DFT results

Q: What does r2SCAN give for In3BP3Sb (space group P3m1)?
A: The volume is 24.3 Å³/atom.

Task: estimate the SG4 result for OsRe (space group Pmma).
Answer: volume 14.2 Å³/atom

Q: What does PBEsol give for ordered In0.2Al0.8N (space group R-3m) (+0.8% biaxial strain in the (0001) plane)?
A: The volume is 9.3 Å³/atom.

Task: estimate the MACE-MPA-0 (machine-learned potential) result for NiWO4 (space group P2/c) (+1.5% biaxial strain in the (010) plane) (remark: not the ground state).
Answer: volume 11.5 Å³/atom
Experimentally, unstrained NiWO4 (P2/c) has a volume of 10.65 Å³/atom (diffraction).

Q: What does r2SCAN give for ZrBaAs2O8 (space group P-3)?
A: The volume is 15.7 Å³/atom.

Task: estimate the PET-MAD-S 1.6 (machine-learned potential) result for ordered CdS0.25Se0.25Te0.5 (space group P3m1).
Answer: volume 30.9 Å³/atom

Task: estimate the PBEsol result for Sn3AgEu (space group I4mm).
Answer: volume 26.7 Å³/atom

Q: What does r2SCAN give for Mn2VTa (space group Cmmm)?
A: The volume is 12.9 Å³/atom.

Q: What does SG4 give for Ti4TaCo3 (space group P4/mmm)?
A: The volume is 13.8 Å³/atom.

Q: What does r2SCAN give for ordered Sc2Hf0.5Zr0.5In (space group I4/mmm)?
A: The volume is 23.0 Å³/atom.

Task: estimate the PBEsol result for MgSc3Ru2 (space group P4/mmm).
Answer: volume 18.4 Å³/atom

Task: estimate the PET-MAD-S 1.6+D3(BJ) (machine-learned potential) result for ordered Mg0.125Cd0.5Hg0.375Te (space group P3m1).
Answer: volume 34.5 Å³/atom

Q: What does MACE-MPA-0 (machine-learned potential) give for ZnCaGeH (space group P4/nmm)?
A: The volume is 16.8 Å³/atom.

Task: estimate the PET-OMAD-S (machine-learned potential) result for GaAlP2 (space group C2/m).
Answer: volume 20.5 Å³/atom

Q: What does MS2 give for Mg5Ti3 (space group I4/mmm)?
A: The volume is 19.5 Å³/atom.

Q: What does MACE-MPA-0 (machine-learned potential) give for VAl2W3 (space group P4/mmm)?
A: The volume is 14.9 Å³/atom.

Q: What does HISS give for PtSrSb2 (space group Cmmm)?
A: The volume is 27.7 Å³/atom.

Q: What does BEEF-vdW give for ordered SbSeI0.5Cl0.5 (space group C2/m)?
A: The volume is 34.2 Å³/atom.

Q: What does HISS give for ordered PbSe0.5Te0.5 (space group Pmm2) (+0.8% uniaxial strain along [010])?
A: The volume is 32.5 Å³/atom.

Task: estimate the r2SCAN+SOC result for molybdic anhydride (space group Pnna).
Answer: volume 13.7 Å³/atom
Measurements on MoO3 (Pnma) find a volume of 12.68 Å³/atom (293 K, diffraction).

Q: What does PET-OMAD-S+D3(BJ) (machine-learned potential) give for NaPt2Te3 (space group R-3m) (remark: doubtful: it relaxed to a cell whose proportions differ from the given one's by over 8%)?
A: The volume is 24.6 Å³/atom.

Task: estimate the HSE06 result for ordered Si0.5Ge0.5 (space group P3m1) (at 3 GPa).
Answer: volume 20.7 Å³/atom

Q: What does PET-OMat-S (machine-learned potential) give for B-divanadium pentoxide (space group C2/c) (+3% biaxial strain in the (010) plane)?
A: The volume is 11.1 Å³/atom.
In experiments on unstrained V2O5 (Pmmn), the volume is 12.65 Å³/atom (diffraction).

Q: What does PET-OMat-S+D3(BJ) (machine-learned potential) give for Li3NbO4 (space group I4/mmm) (-1.5% biaxial strain in the (110) plane)?
A: The volume is 8.7 Å³/atom.
When unstrained Li3NbO4 (C2/m) is measured, the volume is 9.48 Å³/atom (300 K, diffraction).